Computed values

Q: What does HSE12s give for HfTiVS6 in P3m1 (at the lattice parameters of HfTiVSe6)?
A: The highest spin moment of any atom is 1.255 μB.

Task: estimate the PBEsol+SOC result for C4H8CuN2O4 in P21/c.
Answer: highest spin moment of any atom 0.570 μB and maximum absolute m_orb over all atomic sites 0.052 μB

Task: estimate the HSE result for VIn3O6 in R3 (AFM, alternating (0001) planes).
Answer: highest spin moment of any atom 1.846 μB

Q: What does GGA-PBEsol give for Sc2CoSn in P4/mmm (remark: doubtful)?
A: The highest spin moment of any atom is 0.694 μB.

Task: estimate the HSE06+D3(BJ) result for VOF2 in Imm2 (parallel spin alignment).
Answer: highest spin moment of any atom 1.091 μB

Task: estimate the DFT-LDA result for beta-oxygen (O).
Answer: highest spin moment of any atom 0.556 μB

Task: estimate the GGA-PBEsol result for HgMn2Zn2STe4 in P1.
Answer: highest spin moment of any atom 4.221 μB

Task: estimate the HSE result for VW3S4Te4 in P3m1 (remark: doubtful).
Answer: highest spin moment of any atom 1.859 μB

Task: estimate the BLYP result for Fe2S3 in P21/m (remark: doubtful: the result may owe much to the strain of another method's geometry).
Answer: highest spin moment of any atom 0.381 μB

Task: estimate the SCAN result for Cu2CdSnO4 in Imm2 (remark: not the ground state).
Answer: highest spin moment of any atom 0.636 μB

Task: estimate the HSE result for C14H24N2NiO15P4 in C2/c (at 2 GPa).
Answer: highest spin moment of any atom 1.740 μB

Task: estimate the AM05 result for Mg2ZrMnN4 in P2/m (on the lattice of Mg2ZrTiN4).
Answer: highest spin moment of any atom 2.710 μB

Q: What does HISS give for AgSnZnMnSe4 in C2 (magnetic ordering: UUD)?
A: The highest spin moment of any atom is 4.314 μB.

Task: estimate the r²SCAN result for UWB4 in Cmmm (+3% biaxial strain parallel to (001), zero out-of-plane strain) (remark: doubtful).
Answer: highest spin moment of any atom 1.949 μB, E(ε) − E(0) 32.04 meV atom⁻¹ and mean biaxial stress (tension positive) 15.37 GPa

Task: estimate the GGA-PBEsol result for SrV10O15 in Cmce (+3% uniaxial strain along [010], other dimensions held).
Answer: highest spin moment of any atom 1.276 μB, E(ε) − E(0) 8.679 meV atom⁻¹ and stress along the uniaxial loading direction (positive for tension) 9.084 GPa

Q: What does OFR2 give for MnRe2O8 in P-3m1 (remark: not the ground state)?
A: The highest spin moment of any atom is 4.394 μB.

Task: estimate the r²SCAN result for PuAl3 in Pm-3m ((001) in-plane biaxial strain of +1.5%) (remark: doubtful: the result may have an error that comes from the set-up or the analysis).
Answer: highest spin moment of any atom 4.939 μB

Task: estimate the HSE result for delafossite CuFeO2 in R-3m.
Answer: highest spin moment of any atom 4.213 μB
Experimentally, it has an ordered moment of 4.4 μB (delafosite, for Fe).

Task: estimate the WC result for CuCrO2 in P63/mmc (parallel spin alignment).
Answer: highest spin moment of any atom 2.666 μB
Measurements on CuCrO2 (R-3m) find an ordered moment of 2.8 μB (for Cr, give or take 0.2, the largest moment of an elliptical helix, at 5 K, by neutron diffraction, on a single crystal).

Task: estimate the r²SCAN result for CdMoF6 in R-3.
Answer: highest spin moment of any atom 1.710 μB

Q: What does r²SCAN+rVV10 give for MnCdS2 in P-4m2 (remark: not the ground state)?
A: The highest spin moment of any atom is 4.451 μB and the median optical excitation energy is 5.578 eV.

Q: What does WC give for Li3CeSb2 in P-3m1?
A: The highest spin moment of any atom is 0.804 μB.

Task: estimate the HSE result for PdCrSe4 in P2/m (spins ferromagnetic).
Answer: highest spin moment of any atom 3.053 μB

Q: What does PBEsol0 give for Sr2CuN2O8 in C2/m?
A: The highest spin moment of any atom is 0.693 μB and the median optical excitation energy is 13.88 eV.